First-principles data

According to HSEsol, K3SiH3S2 (I4cm, #108) has a ΔHf of -0.7 eV atom⁻¹.

At the r2SCAN+rVV10 level, Sn6Au6Li11K (P-3m1, #164) shows a ΔHf of -0.5 eV atom⁻¹.

According to DFT-r2SCAN, CuMg2 (131) (Fddd, #70) has an electron work function of 3.9 eV.

According to DFT-r2SCAN, Hf3B4O12 (I-43d, #220) has a total magnetic moment per atom of 0.0 μB/atom.

At the DFT-r2SCAN level, NiGe (Cmcm) shows a crystal density of 8.39 g/cm³, a decomposition energy (negative if stable) of 180 meV atom⁻¹, a cohesive energy of the solid of 4.35 eV atom⁻¹ and a DOS at the Fermi level of 0.43 per eV per atom.

According to r2SCAN+rVV10, IrBa3O6 (P21/c, #14) has a shear modulus G of 39 GPa and an E-modulus of 104 GPa.

According to DFT-HSE06, ZnMg8Se9 (P3m1, #156) has a theoretical energy gap including spin-orbit interaction of 2.50 eV.

At the DFT-r2SCAN level, W2Si (211) (I4/mcm, #140) (remark: on (211), with the saddle 0.54 eV below the gas) shows a DFT-r2SCAN reaction barrier for H2O dissociation starting from the free molecule and clean surface of 0.00 eV.

At the DFT-r2SCAN level, HfSc2GeSe6 (R-3, #148) shows a total magnetic moment per atom of 0.0 μB/atom.

Experiment gives LiInO2 (I41/amd) a band gap of 4.0 eV (tetragonal, powder, UV-vis diffuse reflectance). At the DD-r2SCANH with spin-orbit coupling level, lithium indate (I41/amd, #141) shows a theoretical E_gap of 4.6 eV.

At the DFT-r2SCAN level, the (501) surface of Cu5Sb4Te5 (Imm2) shows a specific surface energy of 0.3 J m⁻².

At the DFT-r2SCAN level, interstitial H in Lu3Y4Pd4 (I4/mmm) shows a binding energy of an extra hydrogen atom to the host lattice of 1.17 eV, a volume change on inserting one H atom of 1.6 Å3 and a change in total magnetic moment of the cell on adding one H atom of 0.56 μ_B.

At the DFT-r2SCAN level, TiBa3S5 (I4/mcm, #140) shows a ΔHf of -2.2 eV atom⁻¹.

At the DFT-HSE06 level, Nb3AgTl4O14 (R-3m, #166) shows a theoretical E_gap of 1.2 eV.

At the the study of doping limits (r2SCAN, against HSE06's band edges) level, Ga3CuAs2Se2 (P-4m2, #115) shows an n-type dopability limit below the conduction-band minimum (CBM) of 0.07 eV and a p-type dopability limit above the valence band edge of -0.11 eV.

At the DFT-r2SCAN level, CdSiI2F4 (I-4, #82) shows a volume of 28 Å³ per atom.